Computed values

Q: What does HSE06 give for Hf3GeO8 (space group P2/c)?
A: The computed energy gap is 6.0 eV.

Task: estimate the r2SCAN result for cubic Rh2SnV (space group Fm-3m).
Answer: computed energy gap 0.0 eV

Experiment gives O2Pb (β, P42/mnm) an optical gap of 1.7 eV.
Q: What does r2SCAN give for α-O2Pb (space group Pbcn)?
A: The computed energy gap is 0.0 eV.

Q: What does HSE06 give for rhombohedral Li3O8Rh3 (space group R-3m)?
A: The computed energy gap is 0.0 eV.

Q: What does HSE06 give for tetragonal Ba2LaO6Re (space group I4/m)?
A: The computed energy gap is 1.0 eV.

Q: What does HSE06 give for monoclinic LaCm3O6 (space group C2/m)?
A: The computed energy gap is 4.5 eV.

Task: estimate the r2SCAN result for cubic AsNiP (space group P213).
Answer: computed energy gap 0.0 eV

Task: estimate the HSE06 result for Hf2TiO6 (space group P21/c).
Answer: computed energy gap 4.9 eV

Task: estimate the r2SCAN result for cubic FeMnTi2 (space group Fm-3m).
Answer: computed energy gap 0.0 eV

Task: estimate the HSE06+D3 result for monoclinic BCu2I5 (space group C2).
Answer: computed energy gap 3.0 eV

Task: estimate the r2SCAN result for cubic GaLiPtRh (space group F-43m).
Answer: computed energy gap 0.0 eV

Q: What does HSE06+D3 give for triclinic Mg(PO2F2)2·2H2O (space group P-1)?
A: The computed energy gap is 7.5 eV.

Task: estimate the r2SCAN+rVV10 result for triclinic Br2Cl2Te15 (space group P1).
Answer: computed energy gap 0.5 eV

Q: What does r2SCAN+U give for monoclinic AlCoO5V (space group C2/c)?
A: The computed energy gap is 2.3 eV.

Task: estimate the r2SCAN result for Ti2Cr3Si (space group P63/mmc).
Answer: computed energy gap 0.0 eV

Q: What does HSE06 give for rhombohedral BaC2CaO6 (space group R-3)?
A: The computed energy gap is 6.7 eV.

Q: What does HSE06 give for monoclinic MgSO4·H2O (space group C2/c)?
A: The computed energy gap is 7.6 eV.

Task: estimate the r2SCAN result for hexagonal Cu3KS3 (space group P-6m2).
Answer: computed energy gap 0.0 eV

Task: estimate the r2SCAN result for monoclinic CuPTi2 (space group P21/m).
Answer: computed energy gap 0.0 eV

Task: estimate the r2SCAN result for cubic Co2SiTi (space group Fm-3m).
Answer: computed energy gap 0.0 eV

Task: estimate the r2SCAN+rVV10 result for rhombohedral Lu3O5Rb (space group R3m).
Answer: computed energy gap 3.4 eV

Q: What does r2SCAN give for orthorhombic Fe3Ga2InMn6 (space group Imm2)?
A: The computed energy gap is 0.0 eV.

Task: estimate the HSE06 result for rhombohedral BaI4Pb (space group R-3m).
Answer: computed energy gap 3.3 eV

Task: estimate the HSE06 result for cubic Cl6K2Tc (space group Fm-3m).
Answer: computed energy gap 3.0 eV

Task: estimate the HSE06 result for tetragonal CsI2Rb (space group P4/mmm).
Answer: computed energy gap 4.8 eV

Q: What does HSE06 give for coesite-type BeF2?
A: The computed energy gap is 10.8 eV.

Task: estimate the G0W0 with spin-orbit coupling result for tetragonal BrLuO (space group P4/nmm).
Answer: computed energy gap 6.4 eV

Q: What does r2SCAN+rVV10 give for monoclinic AgF7Ru (space group P21)?
A: The computed energy gap is 0.8 eV.

When Ba2BiO6Ta (R-3) is measured, the band gap is 3.2 eV (film, 40 nm, optical absorption).
Q: What does G0W0 with spin-orbit coupling give for rhombohedral double perovskite Ba2BiO6Ta?
A: The computed energy gap is 3.3 eV.

Task: estimate the HSE06 result for CsTlPb2F6 (space group R3).
Answer: computed energy gap 4.8 eV

Task: estimate the r2SCAN result for tetragonal Al3Pd2Ru2Sc (space group P-4m2).
Answer: computed energy gap 0.0 eV

Task: estimate the HSE06 result for monoclinic ClI2Ir (space group C2/m).
Answer: computed energy gap 2.3 eV